DFT results

| Formula | Symmetry | System | Theory | Remark | Result | lab value |
|---|---|---|---|---|---|---|
| C6H12N2S4 | P-1 | - | r2SCAN+rVV10 | - | median energy of optical excitations 4.438 eV | - |
| MnCu5P | No. 123 | - | MACE-MPA-0 (machine-learned potential) | without LO-TO splitting | top zone-centre optical mode 283 cm^-1 | - |
| BaSrPb2Se4 | P2/m | - | HSE06 | - | theoretical band gap 2.14 eV | - |
| Fe2Ni9Pb | P4/mmm | - | LDA | - | magnetization M 0.84 μB/atom | - |
| La5As4Bi | No. 139 | -3% strain along the [110] axis, no transverse cell relaxation | PBEsol | - | optical reflectivity at a wavelength of 589 nm 35.33 %; refractive index at 589 nm 3.121; extinction coefficient at 589 nm 1.524; refractive index at 193 nm 1.305; extinction coefficient at 193 nm 2.464 | - |
| NbW2MoS8 | No. 25 | [001], [100] shear strain component = +2.4% | r²SCAN | - | theoretical band gap 0.00 eV | - |
| Sc3CuPd | No. 10 | - | PET-OMat-S (machine-learned potential) | - | formation energy -0.37 eV per atom | - |
| Ru7Al3 | No. 12 | at 2 gigapascals | MACE-MPA-0 (machine-learned potential) | - | cell volume per atom 13.9 Å³ per atom | - |
| C17H22O5S | No. 1 | at 6 gigapascals | MGGAC | - | directionally averaged hole effective mass (harmonic mean) 2.896 m₀ | - |
| Ba2AuCuAs2 | No. 187 | at 2 gigapascals | r²SCAN | - | (V − V0)/V0 -3.249 % | - |
| NaSbV4O12 | No. 2 | +3% (001) biaxial strain, out-of-plane dimension fixed | HSE06 | - | theoretical band gap 2.56 eV | - |
| Ge4SiC3 | Pmm2 | at 2 GPa | r2SCANh | - | theoretical band gap 0.60 eV | - |
| RuZrWN2 | R3m | - | r²SCAN | - | density of states within about 0.2 eV of the Fermi energy 0.429 states/eV per atom | - |
| KCuBi2O2Se2 | No. 115 | lattice fixed to that of AgCuBi2O2Se2 | TASK | - | directionally averaged hole effective mass (harmonic mean) 0.761 m₀ | - |
| CClN | No. 129 | - | LDA | doubtful | directionally averaged hole effective mass (harmonic mean) 3.600 m₀ | - |
| CoCu7 | No. 225 | - | r²SCAN | not the ground state; doubtful | polycrystalline longitudinal elastic wave velocity vl 5.196 km s⁻¹; transverse wave speed cT in a polycrystalline solid 2.618 km s⁻¹; Debye temperature from elastic constants 386.3 K | - |
| SnO2 | No. 12 | - | PBEsol | - | Debye temperature from elastic constants 402.0 K | SnO2 (rutile, P42/mnm): Debye temperature = 554.8 K (298 K, from elastic constants, Hill average of measured single-crystal constants) |
| MnCu2Ga | Fm-3m | started as I4/mmm | r²SCAN | - | formation energy -0.15 eV per atom | - |
| Pd2Si | P-62m | +1.5% uniaxial strain along [11-20] | LDA | - | cell volume per atom 13.6 Å³ per atom | unstrained Pd2Si (P-62m): volume = 13.94 Å³/atom (diffraction) |
| WTaMoCo5 | Cm | on the lattice of WTaMoRu5 | PBEsol | - | theoretical band gap 0.00 eV | - |
| Ga2Al2NP3 | P3m1 | - | HSE06 | - | theoretical minimum vertical band gap 0.898 eV | - |
| Cu7Au | No. 187 | - | EAM (force field) | - | shear modulus (VRH average) 27.90 GPa; modulus of elasticity (Hill average) 77.59 GPa; elastic stiffness constant C11 154.6 GPa; elastic stiffness constant C12 110.6 GPa; elastic stiffness constant C13 73.93 GPa; elastic stiffness constant C33 240.7 GPa | - |
| Hf3Zr3Ta2N2 | No. 69 | - | PBEsol | - | Debye temperature from elastic constants 369.3 K | - |
| Fe3Co3Ni4 | No. 156 | - | PBEsol | - | magnetization M 1.43 μB/atom | Fe3Co3Ni4 (alloy, Fm-3m): saturation moment per atom = 1.459 μB (saturation magnetisation from 60-300 K extrapolated to 0 K) |